Computed values

HSE06@PBE predicts that the B3 MgO (1 1 0) surface (slab thickness = 4.9 Å) has a theoretical minimum direct band gap of 4.351 eV. In the lab, bulk MgO (rock-salt, Fm-3m) shows a band gap of 8.0 eV (approximate value).
HSE03 predicts that the (11-20) surface of SiGe (space group P3m1) (7.9 Å film, hydrogen-capped) has a theoretical minimum direct band gap of 1.711 eV.
HSE06@PBE gives the Si2CN4 (1 0 0) surface (space group Aea2, #41) (slab thickness = 5.5 Å) a theoretical minimum direct band gap of 5.088 eV.
RPBE gives the (11-20) surface of InGa4Sb5 (space group R3m) (8.8 Å film) a theoretical minimum direct band gap of 1.127 eV.
HSE06 gives a sheet of As2Se3 (space group C2/m) (1 layer) a theoretical minimum direct band gap of 1.387 eV. As measured, bulk As2Se3 (phase not stated) has a smallest direct gap of 2.0 eV (single crystal, 300 K, optical absorption).
PBE0@PBE predicts that the Cd3SSeTe (1 0 0) surface (space group Imm2, #44) (slab thickness = 8.9 Å) has a theoretical minimum direct band gap of 2.554 eV.
HSE06 predicts that the Sn2SiGe (1 1 0) surface (space group Imm2, #44) (12.4 Å thick hydrogen-passivated film) has a theoretical minimum direct band gap of 1.140 eV.
HSE06@PBE gives the β-GaAlO3 (0 0 1) surface (slab thickness = 5.6 Å) a theoretical minimum direct band gap of 3.544 eV. Measurements on GaAlO3 (alloy, R-3c) find a band gap of 6.45 eV (film, XPS energy-loss onset).
PBE+D3 gives the Ga3PAs2 (1 0 0) surface (space group Imm2, #44) (slab thickness = 7.9 Å) a theoretical minimum direct band gap of 1.299 eV.
rev-vdW-DF2 gives PtS (space group P42/mmc) a theoretical minimum direct band gap of 0.407 eV. Experiment gives it an optical gap of 0.8 eV (tetragonal, B17, polycrystal).
PBE gives La4Y2O9 (space group C2/m, #12) a theoretical minimum direct band gap of 4.055 eV.
revPBE+D3(BJ) gives the (11-20) surface of LiCuS (space group P63/mmc) (5.8 Å film) a theoretical minimum direct band gap of 2.398 eV.
PBE predicts that the InAlSbBi (11-20) surface (space group R3m, #160) (slab thickness = 9.2 Å) has a theoretical minimum direct band gap of 0.762 eV.
PBEsol gives the AlBN2 (11-20) surface (space group R3m, #160) (slab thickness = 14.2 Å) (remark: doubtful: the cells may differ in a second way, such as a distortion that only some of them made, so their differences needn't come from the stated change) a theoretical minimum direct band gap of 2.349 eV.
rev-vdW-DF2 gives a two-dimensional (2D) nanosheet of MoSSe (space group P3m1, #156) (1 layer thick) a theoretical minimum direct band gap of 1.680 eV.
LDA gives a two-dimensional (2D) nanosheet of Ge2SbBiSe5 (space group P3m1, #156) (1 layer thick) a theoretical minimum direct band gap of 0.700 eV.
PBE+D3 gives the (001) surface of KO4Cl (space group Pnma) (7.4 Å film) a theoretical minimum direct band gap of 5.462 eV. Experimentally, bulk KO4Cl (Pnma) has a band gap of 6.0 eV (approximate value).
LDA predicts that the (010) surface of Pb2ZrTiO6 (space group Amm2) (16.0 Å film) has a theoretical minimum direct band gap of 2.331 eV.
r2SCAN gives a two-dimensional (2D) nanosheet of 1T-SnS2 (2L) a theoretical minimum direct band gap of 2.153 eV. Experimentally, bulk SnS2 (CdI2 type (C6), P-3m1) has a smallest direct gap of 2.88 eV (direct transition, optical absorption).
HSE06@PBE predicts that the CaHfO2F2 (11-20) surface (space group R3m, #160) (slab thickness = 7.4 Å) has a theoretical minimum direct band gap of 5.766 eV.
r²SCAN+D3(BJ) predicts that a sheet of WMo3S8 (space group Cm) (2 layers) has a theoretical minimum direct band gap of 1.765 eV.
LDA predicts that Ga4AlP2As3 (space group I-4m2) has a theoretical minimum direct band gap of 1.224 eV.
HSE06 predicts that the (11-20) surface of AgGaNBr (space group R3m) (8.3 Å film) has a theoretical minimum direct band gap of 1.677 eV.
r2SCAN gives the rock-salt PbSe (0 0 1) surface (space group Fm-3m, #225) (slab thickness = 12.5 Å) a theoretical minimum direct band gap of 1.379 eV. As measured, bulk PbSe (rocksalt, Fm-3m) has a smallest direct gap of 0.29 eV (300 K, direct).
HSE06@PBE predicts that the antifluorite Li2Se (1 1 0) surface (slab thickness = 17.0 Å) has a theoretical minimum direct band gap of 3.939 eV.
HSEsol gives the ScInN2 (1 1 0) surface (space group P4/mmm, #123) (slab thickness = 11.4 Å) a theoretical minimum direct band gap of 1.596 eV.
HSEsol gives cubic BaCl2 (space group Fm-3m) a theoretical minimum direct band gap of 6.790 eV.
r2SCAN gives the CaGaGeH (11-20) surface (space group P3m1, #156) (slab thickness = 8.3 Å) a theoretical minimum direct band gap of 0.943 eV.
PBE+D3(BJ) predicts that a sheet of AgSbBr4 (space group P2/m) (2 layers) has a theoretical minimum direct band gap of 1.410 eV.
HSE06 gives the (001) surface of diamond-cubic Ge (space group Fd-3m) (8.6 Å film, hydrogen-capped) a theoretical minimum direct band gap of 1.821 eV.
PBE+D3(BJ) gives the (100) surface of Rb2S3 (space group Cmc21) (11.3 Å film) a theoretical minimum direct band gap of 1.409 eV.
PBE gives the MgZnF4 (1 0 0) surface (space group Cmmm, #65) (slab thickness = 16.8 Å) a theoretical minimum direct band gap of 4.388 eV.